DFT results

| Crystal | Space group | Case | Functional | Remark | Calculated bandgap [eV] | measured |
|---|---|---|---|---|---|---|
| ordered Sc₀.₅Ga₀.₅N | Pna2₁ | on the lattice of ScAlN2 | HSE06 | - | 4.46 | - |
| InGaAsSb | R3m | - | LDA | - | 0.00 | - |
| ordered In₀.₅Al₀.₅Se | Cm | -2% uniaxial strain along [100] | PBE0@PBE | - | 2.53 | - |
| SnSi₂C₃ | P3m1 | on the lattice of GeSi2C3 | PBEsol | - | 0.41 | - |
| Cu2FeSe3 | P-6m2 | - | r2SCAN | not the ground state | 0.00 | - |
| Ni₃PdSi₄ | Pm | - | PBEsol | - | 0.00 | - |
| ordered AlSe₀.₇₅S₀.₂₅ | P3m1 | on the lattice of Ga4Se3S | HSE06@PBE | - | 1.65 | - |
| 1T-platinum diselenide | - | -1.2% biaxial strain in the (0001) plane | LDA | - | 0.00 | PtSe2 (1T, P-3m1): band gap 0.62 eV (film, bilayer, scanning tunneling spectroscopy) |
| Cd₄YSbO₄ | P4/mmm | - | HSE06 | - | 0.56 | - |
| NaLi3H4 | Pmmm | +1.5% biaxial strain in the (100) plane, other dimensions held | HSE06@PBE | - | 4.27 | - |
| erbium (Er) | Fm3̄m | -0.8% uniaxial strain along [001] | PBEsol | - | 0.00 | unstrained Er (P63/mmc): band gap 0 eV (a metal, no gap) |
| Cd₂BaS₃ | Cmmm | - | PBE | - | 0.00 | - |
| α-LiH₂N | I4̄ | at 2 GPa | HSE06@PBE | - | 5.12 | - |
| LiNbO3-type lithium tantalate | - | +1.6% uniaxial strain along [0001], other dimensions held | PBEsol | - | 3.74 | unstrained LiTaO3 (R3c): band gap 4.71 eV (UV absorption edge) |
| ordered BaZr₀.₅Ti₀.₅O₃ | Pmm2 | - | HSE06 | - | 3.83 | BaZr0.5Ti0.5O3 (alloy, Pm-3m): band gap 3.3 eV (diffuse reflectance) |
| RhCoAl2 | P4/mmm | +1.5% uniaxial strain along [100] | PBEsol | - | 0.00 | - |